compound, space group, system, functional, result, observed
AgF, P6₃/mmc, "Cd substituting for Ag, on 1 of 18 sublattice sites", r2SCAN, a-axis lattice constant 3.200 Å; length of lattice vector c 6.466 Å; average nearest-neighbor distance at the 6-coordinate dopant site 2.255 Å; change in cell volume per atom 1.157 %, -
HfSnS₃Te, P3m1, "P substituting for S (site 1 of 3), on 1 of 12 sublattice sites", r2SCAN+D3(BJ), a-axis lattice constant 3.729 Å; length of lattice vector c 12.10 Å; average nearest-neighbor distance at the 3-coordinate dopant site 2.577 Å; change in cell volume per atom -3.061 %, -
Cs₂Ge₃Te₅, C2/m, -, r2SCAN, a-axis lattice constant 17.77 Å; lattice parameter b 4.368 Å; length of lattice vector c 11.36 Å; density 4.781 g cm⁻³; average nearest-neighbor distance ⟨dNN⟩ 2.947 Å; conventional-cell β 117.9 degrees, -
Cs2K2HgSb2, R-3m, -, HSE06, a-axis lattice constant 6.227 Å; length of lattice vector c 32.01 Å; density 3.653 g cm⁻³; average nearest-neighbor distance ⟨dNN⟩ 3.314 Å; minimum atomic pair distance r_min 2.663 Å, -
CsAgC2, P42/mmc, -, r2SCAN, a-axis lattice constant 5.276 Å; length of lattice vector c 8.697 Å, a = 5.247 Å
Ga₃Al₄P₇, Imm2, "Sn substituting for Al (site 1 of 2), on 1 of 8 sublattice sites", r2SCAN, a-axis lattice constant 3.905 Å; lattice parameter b 27.21 Å; length of lattice vector c 5.482 Å; average nearest-neighbor distance at the 4-coordinate dopant site 2.566 Å; change in cell volume per atom 1.839 %, -
tetragonal perovskite SnTiO3, P4mm, "Cu substituting for Sn, 1 in 8", r2SCAN, a-axis lattice constant 3.807 Å; length of lattice vector c 4.563 Å; average nearest-neighbor distance at the 4-coordinate dopant site 1.939 Å; change in cell volume per atom -0.232 %, -
LaCN₂F, Cmcm, -, r2SCAN, a-axis lattice constant 3.876 Å; lattice parameter b 8.736 Å; length of lattice vector c 7.840 Å; density 4.952 g cm⁻³; average nearest-neighbor distance ⟨dNN⟩ 1.765 Å; minimum atomic pair distance r_min 1.221 Å, -
β-Ta₂N, -, "Ga substituting for Ta, 5.56% Ga substitution", r2SCAN, a-axis lattice constant 5.300 Å; length of lattice vector c 4.918 Å; average nearest-neighbor distance at the 3-coordinate dopant site 2.346 Å; change in cell volume per atom 0.092 %, -
GeAs₂Te₄, R3̄m, "Tl substituting for Ge, on 1 of 4 sublattice sites", r2SCAN+rVV10, a-axis lattice constant 4.131 Å; length of lattice vector c 39.99 Å; average nearest-neighbor distance at the 6-coordinate dopant site 3.095 Å; change in cell volume per atom 0.980 %, -
CrNi₇, Fm3̄m, "Pd substituting for Ni (next to 12 Ni), on 1 of 28 sublattice sites", r2SCAN, a-axis lattice constant 7.050 Å; average nearest-neighbor distance at the 12-coordinate dopant site 2.539 Å; change in cell volume per atom 1.495 %, -
fluorite-type PtSn₂, -, "Re substituting for Sn, on 1 of 16 sublattice sites", r2SCAN, a-axis lattice constant 6.446 Å; average nearest-neighbor distance at the 4-coordinate dopant site 2.706 Å; change in cell volume per atom -1.601 %, -
YZrZn₂, Fm3̄m, -, r2SCAN, a-axis lattice constant 6.879 Å, -
Ba₅In₂Sn, Fmmm, "Zn substituting for Sn, on 1 of 4 sublattice sites", r2SCAN, a-axis lattice constant 12.64 Å; lattice parameter b 12.86 Å; length of lattice vector c 17.50 Å; average nearest-neighbor distance at the 8-coordinate dopant site 3.777 Å; change in cell volume per atom -0.064 %, -
Cd2GeAs4, Pnma, "Hg substituting for Cd, 1 in 8", r2SCAN, a-axis lattice constant 7.297 Å; lattice parameter b 7.469 Å; length of lattice vector c 12.75 Å; average nearest-neighbor distance at the 4-coordinate dopant site 2.719 Å; change in cell volume per atom 0.083 %, -
CaRuNiSi₂, I4̄m2, -, r2SCAN, a-axis lattice constant 3.973 Å; length of lattice vector c 10.07 Å, -